With SevenNet-l3i5+D3(BJ) (machine-learned potential), we obtain for Zn₃AlGaO₆ (space group R3m) a shear modulus (Hill average) of 49.39 GPa, a Young's modulus (Hill average) of 134.7 GPa, an elastic constant C11 of 231.9 GPa, an elastic constant C12 of 145.6 GPa, an elastic constant C13 of 109.0 GPa and an elastic constant C33 of 296.8 GPa.
Calculations on TeMoO6 (space group P4mm) with PBEsol (remark: doubtful) yield a hole mass (harmonic mean over directions) of 1.463 m_e.
With revPBE, we obtain for β-Sn3N4 (space group P63/m) (remark: without LO-TO splitting) a highest zone-center phonon frequency of 715 cm-1.
With PBEsol, we obtain for In₃P₂As (space group I-4m2) (remark: doubtful: the gap is so narrow that the bands may be inverted) a mean electron effective mass of 0.02 m_e.
Calculations on cubic CsPbBr3 (space group Pm-3m) (+3% uniaxial strain along [110]) with LAK yield a hole mass (harmonic mean over directions) of 0.219 m_e, an energy relative to the unstrained cell of 1.584 meV/atom and a uniaxial stress, positive in tension of 0.421 GPa. As measured, unstrained CsPbBr3 (Pnma) has a hole mass of 0.24 m_e (single crystal, angle-resolved photoelectron spectroscopy).
With PBE, we obtain for AsGa₂BN₄ (space group Pm) (using the InGa₂BN₄ cell parameters) a mean electron effective mass of 0.43 m_e.
Calculations on CdGa₂S₄ (space group Fd-3m) with PBEsol yield a density of 4.517 g/cm³, a lattice constant a of 10.38 Å and a mean distance from the Ga site to its 6 nearest neighbours of 2.467 Å. When CdGa2S4 (tetragonal chalcopyrite type, I-4) is measured, the density is 3.94 g/cm³ (directly measured).
Calculations on Al₃PSb₂ (space group P3m1) with PBEsol+D3(BJ) (remark: doubtful: it includes the strain energy of another functional's geometry) yield a formation energy of -0.1 eV/atom.
Calculations on ZnGeN2 (space group Pmc21) with PBE0@PBE yield a calculated band gap of 3.4 eV. As measured, ZnGeN2 (Pna21) has a band gap of 3.42 eV (powder).
With PBEsol, we obtain for NiFe (space group Pmmn) (biaxial ε_∥ = -2%, (001) plane) (remark: doubtful) an energy relative to the unstrained cell of 10.15 meV/atom.
Calculations on In2PAs (space group Cm) (+0.8% biaxial strain in the (001) plane) with PBEsol yield a longest distance from As to its first shell of neighbours of 2.649 Å and a strain normal to the (001) plane of -0.502 %.
With LDA, we obtain for monoclinic LaTaO4 (space group P21/c) (-0.5% uniaxial strain along [010]) (remark: doubtful) a mean electron effective mass of 0.96 m_e.
With PBE, we obtain for MgZnSn₂O₆ (space group R3) a calculated band gap of 2.0 eV.
With PBE, we obtain for Mg₂ZrGeO₆ (space group R3) a density of 4.702 g/cm³, a mean distance to the nearest neighbour of 1.979 Å, a lattice constant a of 5.203 Å, a lattice constant c of 13.94 Å and a mean distance from the Zr site to its 6 nearest neighbours of 2.126 Å.
With LDA, we obtain for Zr2Fe (space group I4/mcm) (remark: doubtful: it includes the strain energy of another functional's geometry) a formation energy of -0.2 eV/atom.
Calculations on ZrMoN2 (space group P-3m1) with r2SCAN (remark: doubtful) yield a density of states within about 0.2 eV of the Fermi level of 0.301 states/eV per atom and a mean Fermi velocity of 3.576 10⁵ m/s.